- WMo3SeTe7, nanosheet: GGA-PBEsol cell length a 3.413 angstrom, unit-cell parameter b 6.217 angstrom, nearest-neighbor distance averaged over all atoms 2.692 angstrom, distance between the outermost atomic planes 10.73 angstrom, shortest Mo nearest-neighbour distance 2.596 angstrom, longest Mo–neighbour distance in the first coordination sphere 2.910 angstrom
- ordered Ge0.5Si0.5O2 (Cmmm, orthorhombic), under uniaxial strain of -2% in the [100] direction: GGA-PBE cell length a 6.004 angstrom, unit-cell parameter b 6.187 angstrom, lattice constant c 2.822 angstrom, density 5.219 g/cm^3, nearest-neighbor distance averaged over all atoms 1.807 angstrom, shortest O nearest-neighbour distance 1.780 angstrom
- Ca2ScNbO6 (P4/mmm, tetragonal): GGA-PBEsol cell length a 3.987 angstrom, lattice constant c 8.031 angstrom, density 4.084 g/cm^3, nearest-neighbor distance averaged over all atoms 2.099 angstrom
- Ti2CdN2 (P4mm, tetragonal), 10 GPa: GGA-PBEsol cell length a 3.834 angstrom, lattice constant c 4.928 angstrom, density 5.413 g/cm^3, nearest-neighbor distance averaged over all atoms 1.998 angstrom
- SrZrN2 (R-3m, rhombohedral): GGA-PBE cell length a 3.387 angstrom, lattice constant c 17.80 angstrom, density 5.826 g/cm^3, nearest-neighbor distance averaged over all atoms 2.377 angstrom; vs measured: a = 3.373, c = 17.676 Å (powder X-ray diffraction)
- ordered Ga0.6Al0.4N (R3m, rhombohedral), +1.5% equibiaxial strain in (0001): r²SCAN cell length a 3.195 angstrom, lattice constant c 38.34 angstrom, density 4.898 g/cm^3, nearest-neighbor distance averaged over all atoms 1.926 angstrom, shortest Ga nearest-neighbour distance 1.952 angstrom, longest Ga–neighbour distance in the first coordination sphere 1.966 angstrom
- ordered Hf0.5Zr0.5O2 (Pc, monoclinic), under uniaxial strain of +1% in the [100] direction: GGA-PBE cell length a 5.227 angstrom, unit-cell parameter b 5.209 angstrom, lattice constant c 5.361 angstrom, density 7.711 g/cm^3, nearest-neighbor distance averaged over all atoms 2.094 angstrom, shortest Zr nearest-neighbour distance 2.058 angstrom
- Tl2Ga2SeTe3 (Fmm2): GGA-PBEsol cell length a 6.670 angstrom, unit-cell parameter b 11.63 angstrom, lattice constant c 11.77 angstrom, density 7.346 g/cm^3, nearest-neighbor distance averaged over all atoms 2.747 angstrom
- Ba2SrTi3O9 (Pm, monoclinic): r²SCAN cell length a 3.995 angstrom, unit-cell parameter b 3.957 angstrom, lattice constant c 11.99 angstrom, density 5.696 g/cm^3, nearest-neighbor distance averaged over all atoms 2.075 angstrom, angle between the a and c axes of the conventional cell 90.17 degrees
- BiCr2SbO6 (R3, rhombohedral): PBE+U cell length a 5.596 angstrom, lattice constant c 13.89 angstrom
- Ge3Si3N8 (Cc), +1.2% biaxial strain in the (001) plane: GGA-PBE cell length a 8.149 angstrom, unit-cell parameter b 14.07 angstrom, lattice constant c 5.792 angstrom, density 4.142 g/cm^3, nearest-neighbor distance averaged over all atoms 1.780 angstrom, shortest N nearest-neighbour distance 1.745 angstrom
- GaAl3B2N6 (P3m1, trigonal): GGA-PBE cell length a 2.973 angstrom, lattice constant c 14.57 angstrom, density 3.819 g/cm^3, nearest-neighbor distance averaged over all atoms 1.735 angstrom
- GaAlPSb (R3m), -3% biaxial strain in the (10-10) plane: GGA-PBEsol cell length a 4.121 angstrom, lattice constant c 19.53 angstrom, density 4.443 g/cm^3, nearest-neighbor distance averaged over all atoms 2.401 angstrom, shortest P nearest-neighbour distance 2.325 angstrom, longest P–neighbour distance in the first coordination sphere 2.453 angstrom
- Na2Mg2CS (P4mm, tetragonal), +1.5% equibiaxial strain in (001): GGA-PBEsol cell length a 4.144 angstrom, lattice constant c 6.403 angstrom, density 2.094 g/cm^3, nearest-neighbor distance averaged over all atoms 2.448 angstrom, shortest Na nearest-neighbour distance 2.640 angstrom, longest Na–neighbour distance in the first coordination sphere 3.249 angstrom
- ZrSi3C2Ge2 (P3m1, trigonal), 15 GPa: GGA-PBEsol cell length a 2.993 angstrom, lattice constant c 13.77 angstrom, density 5.356 g/cm^3, nearest-neighbor distance averaged over all atoms 2.072 angstrom
- Gd2S2Te (I4/mmm, tetragonal), 2 GPa: GGA-PBEsol cell length a 4.341 angstrom, lattice constant c 13.36 angstrom, density 6.681 g/cm^3, nearest-neighbor distance averaged over all atoms 2.824 angstrom, average distance from the Gd site to its 4 nearest neighbors 2.634 angstrom
- ordered Hf0.25Zr0.75O2 (C222, orthorhombic): LDA cell length a 5.612 angstrom, unit-cell parameter b 10.55 angstrom, lattice constant c 5.613 angstrom, density 5.797 g/cm^3, nearest-neighbor distance averaged over all atoms 2.046 angstrom, shortest Zr nearest-neighbour distance 2.052 angstrom
- HfTi2O6 (C2): GGA-PBEsol cell length a 10.27 angstrom, unit-cell parameter b 5.722 angstrom, lattice constant c 6.383 angstrom, density 3.279 g/cm^3, nearest-neighbor distance averaged over all atoms 1.821 angstrom, angle between the a and c axes of the conventional cell 90.95 degrees
- BaSi2 (P6/mmm, hexagonal): GGA-PBEsol cell length a 4.091 angstrom, lattice constant c 4.995 angstrom, density 4.438 g/cm^3, nearest-neighbor distance averaged over all atoms 2.720 angstrom, shortest Si nearest-neighbour distance 2.362 angstrom, longest Si–neighbour distance in the first coordination sphere 2.362 angstrom; vs measured: a = 4.39, c = 4.83 Å (diffraction); BaSi2 (orthorhombic BaSi2 type, Pnma): density = 3.68 g/cm³
- SbFeO2F2 (C2/c): PBE+U cell length a 12.00 angstrom, unit-cell parameter b 5.084 angstrom, lattice constant c 5.620 angstrom, angle between the a and c axes of the conventional cell 103.1 degrees; vs measured: a = 11.913, b = 4.96, c = 5.5 Å (single crystal, 293 K, single-crystal X-ray diffraction, on the paper's own axes)
- rutile PtO2 (P42/mnm): GGA-PBEsol cell length a 4.520 angstrom, lattice constant c 3.201 angstrom, density 11.53 g/cm^3, nearest-neighbor distance averaged over all atoms 1.979 angstrom; vs measured: a = 4.485, c = 3.13 Å (powder); PtO2 (phase not stated): density = 10200 kg/m³, or 10.2 g/cm³ (298 K)
- Sr3VMnO8 (R3m, rhombohedral), +3% equibiaxial strain in (0001): GGA-PBEsol cell length a 5.702 angstrom, lattice constant c 19.73 angstrom, density 4.455 g/cm^3, nearest-neighbor distance averaged over all atoms 1.873 angstrom, shortest V nearest-neighbour distance 1.686 angstrom, longest V–neighbour distance in the first coordination sphere 1.725 angstrom
- Pb3P2As4I4 (P3m1, trigonal): rev-vdW-DF2 cell length a 7.118 angstrom, lattice constant c 10.52 angstrom, density 5.363 g/cm^3, nearest-neighbor distance averaged over all atoms 2.558 angstrom
- GeSb2Te4, nanosheet: GGA-PBE cell length a 4.267 angstrom, nearest-neighbor distance averaged over all atoms 2.989 angstrom, distance between the outermost atomic planes 11.16 angstrom